According to PET-MAD-S 1.6 (machine-learned potential), CaMgTe2Se8 [I-4, tetragonal] (pressure: 8 GPa) has a volume per atom of 23.3 Å^3/atom. According to PET-OMat-S (machine-learned potential), PbSiGe2 [P-4m2, tetragonal] has a volume per atom of 27.2 Å^3/atom. According to PET-OMAD-S (machine-learned potential), Pb2SnTiO6 [R3m, rhombohedral] has a volume per atom of 13.0 Å^3/atom. At the DFT-PBE level, NiAs-type MoN [P63/mmc] shows a volume per atom of 10.2 Å^3/atom. Experiment gives MoN (P63mc) a volume of 10.01 Å³/atom (diffraction). At the DFT-PBE level, Mg3GaAlO6 [R3m, rhombohedral] shows a volume per atom of 11.2 Å^3/atom. According to DFT-PBEsol, Na4MgAu [I422, tetragonal] (biaxial ε∥ = +3%, (110) plane) has a volume per atom of 28.7 Å^3/atom. According to DFT-PBEsol, TaP [I41md, tetragonal] has a volume per atom of 15.5 Å^3/atom. According to DFT-r2SCAN, HfTaGeO6 [Imm2] (at 10 GPa) has a volume per atom of 9.8 Å^3/atom. At the Tersoff (force field) level, GeSi3 [P3m1, trigonal] (biaxial ε∥ = -2%, (10-10) plane) shows a volume per atom of 20.1 Å^3/atom. According to DFT-PBEsol, MnPtTe2 [Pmma, orthorhombic] (under uniaxial strain of +2% in the [100] direction) has a volume per atom of 20.8 Å^3/atom. According to EAM (force field), Co2PdPtCu4 [P4mm, tetragonal] has a volume per atom of 12.4 Å^3/atom. At the DFT (LDA) level, Hf3NbC4 [Pm-3m, cubic] (pressure: 4 GPa) shows a volume per atom of 11.5 Å^3/atom. According to MACE-MPA-0 (machine-learned potential), NbCo6Ge3Si3 [P6mm, hexagonal] has a volume per atom of 12.4 Å^3/atom. At the DFT-PBEsol level, half-Heusler ScPtSb shows a volume per atom of 21.0 Å^3/atom. According to DFT-PBE, Tm5Cr2Si2 [Cmce, orthorhombic] has a volume per atom of 23.1 Å^3/atom. According to SevenNet-0 (machine-learned potential), ZrTiO4 [Pnc2] has a volume per atom of 11.8 Å^3/atom.